DFT results

[the RPA on formation and cohesion (on PBEsol's orbitals)] SrSi2 (P-3m1, #164): formation energy in the random phase approximation = -0.37 eV per atom, cohesive energy in the random-phase approximation = 3.77 eV per atom [experiment: SrSi2 (I41/amd): formation enthalpy -120.9 kJ/mol (298 K, Knudsen effusion mass spectrometry and weight loss)]
[the RPA on formation and cohesion (on PBE's orbitals)] RuBaH8 (I-4m2, #119): formation energy in the random phase approximation = -0.22 eV per atom, cohesive energy in the random-phase approximation = 2.93 eV per atom
[the RPA on formation and cohesion (on PBEsol's orbitals)] PtAs2 (Pa-3, #205): formation energy in the random phase approximation = -0.59 eV per atom [experiment: formation enthalpy -176 kJ/mol (give or take 0.051, at 298 K, from decomposition pressures by torsion effusion)]
[the RPA on formation and cohesion (on PBEsol's orbitals)] LaZnSn (P-6m2) (remark: from white Sn): formation energy in the random phase approximation = -0.72 eV per atom
[the RPA on formation and cohesion (on PBEsol's orbitals)] half-Heusler SnPtSc (remark: from white Sn): formation energy in the random phase approximation = -1.06 eV per atom
[the RPA on formation and cohesion (on PBEsol's orbitals)] NiLi2Ge (R-3m, #166): formation energy in the random phase approximation = -0.37 eV per atom
[the RPA on formation and cohesion (on PBEsol's orbitals)] Nb2Be2MgS6 (Pm, #6): formation energy in the random phase approximation = -1.34 eV per atom
[the RPA on formation and cohesion (on PBEsol's orbitals)] LiCaYF6 (P3): formation energy in the random phase approximation = -3.97 eV per atom, cohesive energy in the random-phase approximation = 5.15 eV per atom
[the RPA on formation and cohesion (on PBEsol's orbitals)] LaRhGe3 (I4mm): formation energy in the random phase approximation = -0.75 eV per atom
[the RPA on formation and cohesion (on PBEsol's orbitals)] LiNiCuGa (F-43m): formation energy in the random phase approximation = -0.24 eV per atom
[the RPA on formation and cohesion (on PBEsol's orbitals)] TcVB2 (Amm2, #38): formation energy in the random phase approximation = -0.62 eV per atom, cohesive energy in the random-phase approximation = 6.34 eV per atom
[the RPA on formation and cohesion (on PBEsol's orbitals)] InS (Pnnm, #58) (remark: from fcc In): formation energy in the random phase approximation = -0.64 eV per atom [experiment: formation enthalpy -140.6 kJ/mol (298 K)]
[the RPA on formation and cohesion (on PBEsol's orbitals)] Li3In (Fm-3m) (remark: from fcc In): formation energy in the random phase approximation = -0.24 eV per atom
[the RPA on formation and cohesion (on PBEsol's orbitals)] BiAgCs2Cl6 double perovskite: formation energy in the random phase approximation = -1.51 eV per atom, cohesive energy in the random-phase approximation = 2.80 eV per atom
[the RPA on formation and cohesion (on PBEsol's orbitals)] AuCu3-type Tl3Y (Pm-3m, #221): formation energy in the random phase approximation = -0.29 eV per atom, cohesive energy in the random-phase approximation = 2.90 eV per atom
[the RPA on formation and cohesion (on PBEsol's orbitals)] BiY2Sb (R-3m, #166): formation energy in the random phase approximation = -1.21 eV per atom, cohesive energy in the random-phase approximation = 4.52 eV per atom
[the RPA on formation and cohesion (on PBEsol's orbitals)] RhNiP (P-62m, #189): formation energy in the random phase approximation = -0.55 eV per atom
[the RPA on formation and cohesion (on PBEsol's orbitals)] AlKF4 (P4/mbm, #127): formation energy in the random phase approximation = -3.56 eV per atom, cohesive energy in the random-phase approximation = 4.62 eV per atom
[the RPA on formation and cohesion (on PBEsol's orbitals)] CoSn-type InNi (remark: from fcc In): formation energy in the random phase approximation = -0.20 eV per atom [experiment: formation enthalpy -47.35 kJ/mol, or -0.2454 eV/atom (298.15 K, experimental value quoted from Schmid)]
[the RPA on formation and cohesion (on PBEsol's orbitals)] tetragonal Bi2Pd: formation energy in the random phase approximation = -0.23 eV per atom, cohesive energy in the random-phase approximation = 3.09 eV per atom
[the RPA on formation and cohesion (on PBEsol's orbitals)] BaSb (C2/m): formation energy in the random phase approximation = -1.11 eV per atom, cohesive energy in the random-phase approximation = 3.34 eV per atom
[the RPA on formation and cohesion (on PBEsol's orbitals)] BeBP2 (I-42d): formation energy in the random phase approximation = -0.18 eV per atom, cohesive energy in the random-phase approximation = 4.03 eV per atom
[the RPA on formation and cohesion (on PBEsol's orbitals)] InPtCa (Pnma, #62) (remark: from fcc In): formation energy in the random phase approximation = -0.85 eV per atom
[the RPA on formation and cohesion (on r²SCAN's orbitals)] γ-LiBO2: formation energy in the random phase approximation = -2.61 eV per atom, cohesive energy in the random-phase approximation = 5.59 eV per atom [experiment: LiBO2 (monoclinic, P21/c): formation enthalpy -1019.2 kJ/mol (298 K)]